First-principles data

Task: estimate the DFT-r2SCAN result for CeNi5Sn (space group No. 194).
Answer: largest magnetic moment from the spin density integrated over an atomic sphere 0.45 μ_B and energy of the lowest competing magnetic order relative to the lowest altermagnetic order -2.3 meV per magnetic atom

Q: What does DFT-r2SCAN give for 4H-BaRuO3 (space group P63/mmc)?
A: The largest magnetic moment from the spin density integrated over an atomic sphere is 0.94 μ_B, the average spin splitting in the highest 1 eV of occupied states is 0.019 eV, the average spin splitting in the lowest 1 eV of unoccupied states is 0.003 eV, the highest degree of spin polarisation of an electric current is 0.0 % and the energy of the lowest competing magnetic order relative to the lowest altermagnetic order is 9.2 meV per magnetic atom.

Task: estimate the DFT-r2SCAN result for Rb2NiCo2S4 (space group Fmmm).
Answer: largest magnetic moment from the spin density integrated over an atomic sphere 1.01 μ_B and energy of the lowest competing magnetic order relative to the lowest altermagnetic order -36 meV per magnetic atom

Q: What does r²SCAN+U give for Sr2YCu2CrO8 (space group P4/mmm)?
A: The largest magnetic moment from the spin density integrated over an atomic sphere is 0.90 μ_B.

Q: What does DFT-r2SCAN give for Y2MnPd3Si4 (space group No. 115)?
A: The largest magnetic moment from the spin density integrated over an atomic sphere is 3.55 μ_B.

Q: What does DFT-r2SCAN give for Cr2VS4 (space group No. 55)?
A: The largest magnetic moment from the spin density integrated over an atomic sphere is 2.70 μ_B and the energy of the lowest competing magnetic order relative to the lowest altermagnetic order is -28 meV per magnetic atom.

Task: estimate the r²SCAN+U result for Ba3Fe2MoO9 (space group No. 164).
Answer: largest magnetic moment from the spin density integrated over an atomic sphere 3.86 μ_B

Q: What does r²SCAN+U give for Cs3Mn2O4 (space group No. 14)?
A: The largest magnetic moment from the spin density integrated over an atomic sphere is 3.90 μ_B, the average spin splitting in the highest 1 eV of occupied states is 0.003 eV, the average spin splitting in the lowest 1 eV of unoccupied states is 0.004 eV and the energy of the lowest competing magnetic order relative to the lowest altermagnetic order is 0.0 meV per magnetic atom.

Q: What does r²SCAN+U give for Li2Cu5Si4O14 (space group No. 2)?
A: The largest magnetic moment from the spin density integrated over an atomic sphere is 0.73 μ_B.

Task: estimate the DFT-r2SCAN result for Sr4MnN4 (space group No. 2).
Answer: largest magnetic moment from the spin density integrated over an atomic sphere 1.45 μ_B

Q: What does DFT-r2SCAN give for TaCrB4 (space group No. 71)?
A: The largest magnetic moment from the spin density integrated over an atomic sphere is 2.42 μ_B.

Task: estimate the r²SCAN+U result for Sr2MnNbO6 (space group I4/m).
Answer: largest magnetic moment from the spin density integrated over an atomic sphere 3.30 μ_B

Task: estimate the r²SCAN+rVV10 result for Tl2Hg2UI6 (space group C2/m).
Answer: largest magnetic moment from the spin density integrated over an atomic sphere 2.11 μ_B

Task: estimate the r²SCAN+U+rVV10 result for CsMnIn2Cl5 (space group I4/mcm).
Answer: largest magnetic moment from the spin density integrated over an atomic sphere 4.31 μ_B

Task: estimate the DFT-r2SCAN result for La2FeCuC (space group P4/mmm).
Answer: largest magnetic moment from the spin density integrated over an atomic sphere 2.01 μ_B

Q: What does r²SCAN+U give for Li4AlCr3O8 (space group P2/m)?
A: The largest magnetic moment from the spin density integrated over an atomic sphere is 2.41 μ_B.

Q: What does DFT-r2SCAN give for Sr2IO5 (space group No. 5)?
A: The largest magnetic moment from the spin density integrated over an atomic sphere is 0.17 μ_B.

Task: estimate the DFT-r2SCAN result for Cr2RhIr (space group No. 65).
Answer: largest magnetic moment from the spin density integrated over an atomic sphere 2.79 μ_B and energy of the lowest competing magnetic order relative to the lowest altermagnetic order -80 meV per magnetic atom

In experiments on NpSb2 (Cmce), the ordered moment is 1.9 μB (LaSb2 type, for Np).
Task: estimate the r²SCAN+rVV10 result for NpSb2 (space group No. 64).
Answer: largest magnetic moment from the spin density integrated over an atomic sphere 3.75 μ_B, average spin splitting in the highest 1 eV of occupied states 0.013 eV, average spin splitting in the lowest 1 eV of unoccupied states 0.019 eV, highest degree of spin polarisation of an electric current 7 % and energy of the lowest competing magnetic order relative to the lowest altermagnetic order 2.5 meV per magnetic atom

Q: What does r²SCAN+U give for SrMnF5 (space group No. 15)?
A: The largest magnetic moment from the spin density integrated over an atomic sphere is 3.26 μ_B, the average spin splitting in the highest 1 eV of occupied states is 0.022 eV, the average spin splitting in the lowest 1 eV of unoccupied states is 0.029 eV and the energy of the lowest competing magnetic order relative to the lowest altermagnetic order is 0.0 meV per magnetic atom.

Task: estimate the r²SCAN+U result for NiAl2GeO6 (space group No. 146).
Answer: largest magnetic moment from the spin density integrated over an atomic sphere 1.68 μ_B

Q: What does DFT-r2SCAN give for Mn3FeN (space group Cmmm)?
A: The largest magnetic moment from the spin density integrated over an atomic sphere is 3.27 μ_B.

Task: estimate the r²SCAN+U result for Ba2InWO6 (space group No. 139).
Answer: largest magnetic moment from the spin density integrated over an atomic sphere 0.42 μ_B

Task: estimate the r²SCAN+U result for Pb2NpO5 (space group Immm).
Answer: largest magnetic moment from the spin density integrated over an atomic sphere 1.07 μ_B

Task: estimate the r²SCAN+rVV10 result for Rb2LiCmI6 (space group Fm-3m).
Answer: largest magnetic moment from the spin density integrated over an atomic sphere 6.80 μ_B

Task: estimate the DFT-r2SCAN result for GdYO2 (space group No. 166).
Answer: largest magnetic moment from the spin density integrated over an atomic sphere 6.91 μ_B

Q: What does r²SCAN+rVV10 give for Ag2NpSe3 (space group P31m)?
A: The largest magnetic moment from the spin density integrated over an atomic sphere is 3.08 μ_B and the energy of the lowest competing magnetic order relative to the lowest altermagnetic order is -3.7 meV per magnetic atom.

Q: What does DFT-r2SCAN give for Mn(N2H4)(SO4) (space group No. 56)?
A: The largest magnetic moment from the spin density integrated over an atomic sphere is 4.24 μ_B, the average spin splitting in the highest 1 eV of occupied states is 0.004 eV, the average spin splitting in the lowest 1 eV of unoccupied states is 0.002 eV and the energy of the lowest competing magnetic order relative to the lowest altermagnetic order is 0.5 meV per magnetic atom.

Q: What does DFT-r2SCAN give for Zr3Ag4 (space group No. 139)?
A: The largest magnetic moment from the spin density integrated over an atomic sphere is 0.32 μ_B.

Task: estimate the r²SCAN+U result for Ba2MgFe2B2P4O18 (space group P-1).
Answer: largest magnetic moment from the spin density integrated over an atomic sphere 3.39 μ_B

Task: estimate the DFT-r2SCAN result for Rh2CrAl (space group No. 225).
Answer: largest magnetic moment from the spin density integrated over an atomic sphere 2.91 μ_B

When BaFeO2.5 (monoclinic vacancy-ordered perovskite, P21/c) is measured, the ordered moment is 3.8 μB (for Fe, 300 K, neutron powder diffraction).
Q: What does r²SCAN+U give for Ba2Fe2O5 (space group No. 123)?
A: The largest magnetic moment from the spin density integrated over an atomic sphere is 3.72 μ_B.